Benchmark for Bi2O3 (Pn-3m)

### Lattice constant a
| source | value | notes |
|---|---|---|
| LDA | 5.474 Å | calculated |
| expt. | 5.45 Å | diffraction |

### Volume
| source | value | notes |
|---|---|---|
| TPSS | 17.02 Å³/atom | calculated |
| LDA | 16.4 Å³/atom | calculated |
| PBEsol | 17.25 Å³/atom | calculated |
| PET-OMat-S (machine-learned potential) | 17.44 Å³/atom | calculated |
| expt. | 16.19 Å³/atom | diffraction |